DFT results

formula  space group  system  method  remark  result  measured
RbKO2  C2/c, monoclinic  -  r2SCAN  -  highest zone-centre vibration of the computed cell 834.0 cm⁻¹  -
ZrTa2W3  P4/mmm, tetragonal  lattice fixed to that of ZrTa2Nb3  optB86b-vdW  -  calculated band gap 0.00 eV  -
InGaAl2Sb2As2  Cm, monoclinic  -  TASK  -  hole mass (harmonic mean over directions) 0.164 m_e  -
BaCaAg2As2  P-3m1  -2% biaxial strain in the (11-20) plane  r2SCAN  -  volume 24.2 Å³ per atom  -
Ti2V2Ir  I4/mmm  -  LAK  -  calculated band gap 0.00 eV  -
PtGaGe  F-43m, cubic  -  r2SCAN  -  elastic constant C44 25.10 GPa; Poisson's ratio (Hill average) 0.420; longitudinal speed of sound in a polycrystal 3.923 km/s; transverse speed of sound in a polycrystal 1.458 km/s; elastic Debye temperature 188.9 K  -
Cs2PbCl2At2  I4/mmm, tetragonal  external pressure of 3 GPa  PBEsol  -  volume 38.0 Å³ per atom  -
Cd4SnS5  I4/mmm  at 2 GPa  SCAN  -  density of states within about 0.2 eV of the Fermi level 0.085 states/eV per atom  -
CaGe2AsP  P2/m, monoclinic  -  r²SCAN+rVV10  -  shear modulus (Hill average) 46.52 GPa; Young's modulus (Hill average) 110.2 GPa; highest zone-centre vibration of the computed cell 292.6 cm⁻¹; energy of mixing from CaGe2P2 and CaGe2As2 in the R-3m structure 4.501 meV/atom; Poisson's ratio (Hill average) 0.184  -
CrPt3  Pm-3m  on the lattice of CrAu3  rVV10  -  lowest optical phonon at the zone centre (negative if imaginary) 73.07 cm⁻¹  -
CaAl2ZrO6  R3, rhombohedral  -  SG4  -  hole mass (harmonic mean over directions) 1.784 m_e  -
Mg4LiAg2  R-3m, rhombohedral  lattice fixed to that of Mg4PdAg2  r2SCAN  -  mean distance to the nearest neighbour 2.753 Å; mean distance from the Li site to its 14 nearest neighbours 2.990 Å  -
Ge2Si3  R3m, rhombohedral  -  PBEsol  -  energy of formation 0.01 eV per atom  -
YScPtPd  F-43m, cubic  -  HSE06  -  bulk modulus 116 GPa  -
InGa3N2As2  R3m  -  PBEsol  -  energy of formation 0.05 eV per atom  -
ruthenium sesquisilicide  I4/mmm, tetragonal  -  r2SCAN  -  volume 12.9 Å³ per atom  Ru2Si3 (P-4c2): volume = 13.47 Å³/atom (diffraction)
TiCr5  C2/m, monoclinic  biaxially strained by -2.4% in the (010) plane  WC  -  density of states within about 0.2 eV of the Fermi level 0.648 states/eV per atom; energy relative to the unstrained cell 15.25 meV/atom; mean in-plane stress, positive in tension -8.910 GPa  -
cubic BaFeO3  Pm-3m  -1.2% biaxial strain in the (111) plane  LDA  -  volume 11.2 Å³ per atom  unstrained BaFeO3 (R3m): volume = 13.08 Å³/atom (293 K, diffraction)
Sc4ZrTiIn6  I4/mmm, tetragonal  -  r2SCAN  doubtful: two programs disagree under PBEsol  density of states within about 0.4 eV of the Fermi level 0.575 states/eV per atom  -
orthorhombic beryllium silicon nitride  -  -  PBEsol  -  volume 8.3 Å³ per atom  volume = 8.36 Å³/atom (diffraction)
CGe3Si6  Imm2, orthorhombic  -  PBEsol  -  volume 18.8 Å³ per atom  -
CsRbSn2O3  R-3m  -1.6% biaxial strain in the (10-10) plane  HISS  -  calculated smallest direct gap 1.906 eV; energy relative to the unstrained cell 2.455 meV/atom; mean in-plane stress, positive in tension -1.026 GPa  -
MgAl2SnAs4  I-42m, tetragonal  -  optB86b-vdW  -  hole mass (harmonic mean over directions) 0.186 m_e  -
rubidium hexafluoroplatinate(IV)  Fm-3m, cubic  -  HSE06  -  calculated band gap 5.02 eV  -
WFe2Ni  P4/mmm, tetragonal  external pressure of 5 GPa  TASK  -  net moment 0.54 μB per atom  -
ZnHgC4N4Se3S  P1, triclinic  -  r2SCAN  -  energy of formation 0.13 eV per atom  -
Ge6S5Se  P-3m1, trigonal  -  HSE06  without LO-TO splitting  top optical phonon 260 cm⁻¹  -
Li2AlGaI8  C2, monoclinic  -0.75% axial strain in the [001] direction  r2SCAN  -  volume 41.1 Å³ per atom  -
TiRuAgPt  Pmmm, orthorhombic  -  MACE-MPA-0 (machine-learned potential)  -  energy of formation -0.29 eV per atom  -
VMoNbS6  Cm, monoclinic  biaxially strained by +2% in the (001) plane  r²SCAN+D3(BJ)  -  lattice constant a 17.05 Å; lattice constant b 3.288 Å; lattice constant c 6.246 Å; density 4.305 g/cm³; mean distance to the nearest neighbour 2.387 Å; shortest distance from Nb to its first shell of neighbours 2.449 Å  -
SrTa2SO5  Cm, monoclinic  -  HSE06  doubtful: the cell and its end members may not have kept one structure  energy of mixing from SrTa2O6 and SrTa2S6 in the P-31m structure 12.45 meV/atom  -
BaCu2BP  I4mm  -  HSE06  without LO-TO splitting  top optical phonon 416 cm⁻¹  -